Simulation summary

[LDA] D019 Mn3Ge: electronic density of states near the Fermi level (within about 0.4 eV) = 1.419 states/eV per atom, near-E_F spin polarization = -8.77 %, highest spin moment of any atom = 2.402 Bohr magnetons [experiment: ordered moment 2 μB (hexagonal, for Mn, neutron diffraction)]
[r2SCAN+D4] ordered In0.5Ga0.5S0.5Se0.5 [Cm], 2D slab, layer number N = 1 (remark: doubtful: it includes the strain energy of another functional's geometry): formation energy per atom = -0.58 eV atom⁻¹
[PBEsol] La2YSb2 [P4/mbm]: a = 8.316 Å, unit-cell edge length c = 4.381 Å, calculated density = 6.690 g/cc, average nearest-neighbour interatomic distance = 3.171 Å, shortest interatomic contact = 3.166 Å
[r²SCAN] Al5As3Se3 [Pmm2]: formation energy per atom = -0.80 eV atom⁻¹
[PBEsol] Li4Sn2SO5 [Cm]: mean atomic volume = 13.3 Å^3/atom
[PBEsol] RhNiCu4 [P4/mmm], (110) surface, 7.3 Å film (remark: doubtful): electronic density of states near the Fermi level (within about 0.2 eV) = 0.999 states/eV per atom
[LDA] (001)-oriented ordered InGa0.5Al0.5Se3 surface [C2/c], thickness t = 7.9 Å: electron affinity (EA) = 4.49 eV
[r2SCAN+rVV10] CaTiF6 [C2/m], Sr_Ca center, 1-in-4 replacement (remark: doubtful: the cells may differ in a second way, such as a distortion that only some of them made, so their differences needn't come from the stated change): calculated largest spacing between adjacent energy levels near the Fermi level = 5.491 eV, calculated highest occupied to lowest unoccupied eigenvalue gap = 5.491 eV
[HSE06] (11-20)-oriented ordered Sr0.5Ca0.5CuAs surface [P-3m1], thickness t = 6.3 Å: calculated lowest direct bandgap = 0.830 eV
[PBEsol] Zr5Sb3P [P63/mcm], neutral Sb vacancy, 36-atom cell, from the pure elements: ΔE_f = 3.31 eV
[r2SCAN+D3(BJ)] Ti2Pd5 [P-1], neutral V_Pd center (next to 8 Pd and 4 Ti), 28-atom supercell: electronic density of states near the Fermi level (within about 0.4 eV) = 0.689 states/eV per atom
[PBEsol] V2Pt9Zn [P4/mmm]: electronic density of states near the Fermi level (within about 0.4 eV) = 0.862 states/eV per atom, near-E_F spin polarization = 40.04 %, highest spin moment of any atom = 0.850 Bohr magnetons
[AM05] Ta3PbS6 [P63/mcm], neutral Ta vacancy (site 2 of 2), 40-atom cell, from the pure elements (remark: doubtful: it includes the strain energy of another functional's geometry): ΔE_f = 4.87 eV
[PBEsol] MgSnN2 [Pna21], V substituting for Sn, 1 in 8: energy of substitution = -1.62 eV
[PBEsol] Pb3S2Se [Cm], neutral V_Pb center (site 4 of 6), 36-site supercell, all Δμ = 0 relative to the elemental phases: ΔE_f = 1.43 eV
[HSE06] FeCoZn, thin film exposing the (110) face, ca. 10 Å thick, outermost cobalt exchanged for nickel (remark: doubtful): work function Φ = 4.64 eV
[rMS-RPBEl] ScHfAg4 [P4/mmm]: electronic density of states near the Fermi level (within about 0.4 eV) = 0.376 states/eV per atom
[LDA] Zr6C2O [Pnnm] (remark: doubtful: it includes the strain energy of another functional's geometry): formation energy per atom = -1.10 eV atom⁻¹
[r2SCAN+SOC] L12 TiAl3 [Pm-3m], Sn substituting for Ti, 1 in 8: electronic density of states near the Fermi level (within about 0.4 eV) = 0.518 states/eV per atom
[HSE06] delafossite CuGaO2 [R-3m], Al substituting for Ga, 25% Al: calculated largest spacing between adjacent energy levels near the Fermi level = 2.700 eV, calculated highest occupied to lowest unoccupied eigenvalue gap = 2.700 eV [experiment: undoped CuGaO2 (R-3m): band gap 2.55 eV (powder, optical absorption)]
[PET-OMat-S (machine-learned potential)] Pd8CdGa3 [P1]: incompressibility = 128 GPa
[B1WC] InRhF6 [R-3], Co_Rh center, 1-in-4 replacement (remark: doubtful): calculated largest spacing between adjacent energy levels near the Fermi level = 1.023 eV
[HSE06] (11-20)-oriented Ba6Pd2Zn surface [P-31m], thickness t = 11.8 Å: work function Φ = 2.23 eV
[r²SCAN] Ag5In3 [P3m1], Ni_Ag center (site 3 of 5), 1-in-20 replacement: electronic density of states near the Fermi level (within about 0.4 eV) = 0.368 states/eV per atom